{"formula": "Sr2TaVO6", "sg": "I4/m", "xc": "r2SCAN+U", "calculated density [g cm⁻³]": 6.71, "energy relative to the most stable decomposition products [meV per atom]": -46}
{"formula": "monoclinic CaNi₂O₁₀P₂", "sg": "C2/m", "xc": "r2SCAN+U", "shear modulus [GPa]": 39, "Young's modulus (Y) [GPa]": 99}
{"formula": "Ca4P2O", "sg": "I4/mmm", "case": "(001) surface", "xc": "r2SCAN+rVV10", "VBM depth below vacuum [eV]": 3.54}
{"formula": "orthorhombic sodium niobate", "sg": "Pnma", "xc": "r²SCAN", "average volume per atom [Å^3/atom]": 11.7, "experimental value": "NaNbO3 (Pbcm): volume 11.92 Å³/atom (diffraction)"}
{"formula": "tetragonal Th₃PtTe₂", "sg": "P4/mmm", "xc": "r2SCAN+rVV10", "calculated density [g cm⁻³]": 11.81, "energy relative to the most stable decomposition products [meV per atom]": 218, "energy of cohesion [eV atom⁻¹]": 6.11, "total density of states (TDOS) at EF [per eV per atom]": 0.79}
{"formula": "rhombohedral ordered Hg₀.₅Zn₀.₅Te₀.₅Se₀.₅", "sg": "R3m", "case": "start: HSE06", "xc": "G0W0@HSE06", "minimum direct G0W0 band gap (HSE06 starting point) [eV]": 0.94, "excess of the smallest direct quasiparticle bandgap over the fundamental one in one-shot GW from HSE06 [eV]": 0.00}
{"formula": "monoclinic ZnCd₂Se₃", "sg": "Cc", "xc": "TASK", "calculated energy difference ΔEg between the smallest direct and fundamental band gaps in TASK [eV]": 0.00}
{"formula": "La3Au3Bi4", "sg": "I-43d", "xc": "HSE06", "average volume per atom [Å^3/atom]": 27.8}
{"formula": "tetragonal cadmium diphosphide", "xc": "HSE06", "calculated Eg^dir [eV]": 2.30, "experimental value": "band gap 2.02 eV (single crystal, 293 K)"}
{"formula": "orthorhombic V₂CoMg₂O₈", "sg": "Cmce", "xc": "r2SCAN+U, with HSE06's ε∞", "static k value": 9.3}
{"formula": "tetragonal In₄Ag₂Li", "sg": "P4/mmm", "xc": "r2SCAN, harmonic", "lowest Γ-point optical phonon frequency (r2SCAN, negative if imaginary) [cm^-1]": 33, "r2SCAN maximum zone-center phonon frequency without the nonanalytic correction [cm^-1]": 268, "lowest cell-doubling phonon frequency (r2SCAN, negative if imaginary) [cm^-1]": -10, "largest-magnitude imaginary frequency in the r2SCAN phonon spectrum (shown as negative, 0 if none) [cm^-1]": -10, "maximum phonon frequency (r2SCAN) [cm^-1]": 278}
{"formula": "tetragonal CdCaSe₂", "sg": "P4/nmm", "case": "(001) slab", "xc": "r2SCAN+rVV10", "E_surf [J m-2]": 0.44}
{"formula": "hexagonal MoMgN₂", "sg": "P6₃/mmc", "xc": "a thermal average over PBEsol's bands (fitted to HSE06's, with spin-orbit coupling)", "HSE06 conductivity effective mass of electrons [m₀]": 0.549}
{"formula": "monoclinic Nb₂CrMg₂O₈", "sg": "C2/c", "xc": "r2SCANh", "average volume per atom [Å^3/atom]": 11.2}
{"formula": "tetragonal TaLa₄N₅", "sg": "I4", "xc": "the RPA on the rivals' mixture (on r2SCAN's orbitals)", "energy above the mixture of competing phases (RPA) [meV per atom]": 26}
{"formula": "Mg5ZnN4", "sg": "Pmmn", "xc": "HSE06", "ΔEf [eV atom⁻¹]": -0.57}
{"formula": "orthorhombic ordered Cu₃Sn₀.₅Ge₀.₅", "sg": "Pmm2", "xc": "r²SCAN", "calculated band-gap energy [eV]": 0.00}
{"formula": "HfFeCo4", "sg": "F-43m", "xc": "phonons alone in PBEsol, with the spins held in order, at 300 K", "phonon-limited electrical resistivity at 300 K [uOhm cm]": 26.62, "mean free path of conduction electrons at 300 K limited by lattice vibrations alone [nm]": 11.0}
{"formula": "orthorhombic Sb₂Se₂S", "sg": "Pnma", "case": "carriers: electrons", "xc": "HSE06", "minimum eigenvalue of the electron effective mass tensor at the HSE06 level [m₀]": 0.31, "largest principal electron effective mass (HSE06) [m₀]": 0.99, "electron density-of-states effective mass (HSE06) [m₀]": 0.66, "assured HSE06 electron DOS effective mass [m₀]": 0.65, "n-type Fermi surface complexity factor Nv*K* from HSE06": 1.9, "assured HSE06 conduction-band complexity factor": 1.9}
{"formula": "rhombohedral CuGdO₂", "sg": "R3̄m", "xc": "r2SCAN+U", "bulk modulus K [GPa]": 121}
{"formula": "trigonal Sn₆PdBa₂", "sg": "P3̄m1", "case": "(101̄0) slab", "xc": "r²SCAN", "E_surf [J m-2]": 0.37}
{"formula": "tetragonal CuNbHf", "sg": "P4/nmm", "xc": "r²SCAN", "ΔEf [eV atom⁻¹]": -0.10}
{"formula": "HfSiO4", "sg": "I41/amd", "case": "(100) surface", "xc": "r²SCAN", "VBM depth below vacuum [eV]": 7.79}
{"formula": "rhombohedral GaPd₄Mn₂Sb", "sg": "R3̄m", "xc": "r²SCAN", "shear modulus [GPa]": 23, "Young's modulus (Y) [GPa]": 65}
{"formula": "orthorhombic MgCaGeO₄", "sg": "Pnma", "xc": "HSE06", "calculated band-gap energy [eV]": 5.56}
{"formula": "rhombohedral PbGe₃Te₄", "sg": "R3m", "xc": "r2SCAN+rVV10", "max. principal κL (300 K, BTE, r2SCAN) [W/(m·K)]": 1.59}
{"formula": "monoclinic lanthanum dititanate", "xc": "r²SCAN", "BTE-calculated LTC along the a axis at 300 K using r2SCAN [W/(m·K)]": 2.38, "κL along b at 300 K (r2SCAN, phonon BTE) [W/(m·K)]": 2.17, "phonon thermal conductivity along the c axis at 300 K from r2SCAN Boltzmann transport calculations [W/(m·K)]": 1.09, "phonon mean free path at 50% cumulative lattice thermal conductivity at 300 K (BTE, r2SCAN) [nm]": 8.5, "mean κ_lat at 300 K with no phonon–isotope scattering (r2SCAN phonon BTE) [W/(m·K)]": 1.87, "proportion of heat-carrying phonon scattering due to four-phonon interactions in an r2SCAN BTE calculation at 300 K [%]": 10.5}
{"formula": "tetragonal Ga₂SiTe", "sg": "I4̄2d", "case": "(101) slab", "xc": "r2SCAN+rVV10", "E_surf [J m-2]": 0.85}
{"formula": "monoclinic NaAsS₂", "sg": "P2₁/c", "xc": "r2SCAN+rVV10", "average volume per atom [Å^3/atom]": 22.7, "experimental value": "volume 23.00 Å³/atom (diffraction)"}
{"formula": "LiGe2VO6", "sg": "P21/c", "xc": "r²SCAN", "magnetic moment per atom [μB per atom]": 0.00}
{"formula": "orthorhombic InYN₂", "sg": "Pna2₁", "xc": "HSE06, with r2SCAN's spin-orbit correction", "calculated photodiode band gap [eV]": 2.59}
{"formula": "orthorhombic GaYBa₂Te₅", "sg": "Cmc2₁", "xc": "DD-r2SCANH with spin-orbit coupling", "calculated band-gap energy [eV]": 1.15, "experimental value": "band gap 1.08 eV (powder, diffuse reflectance)"}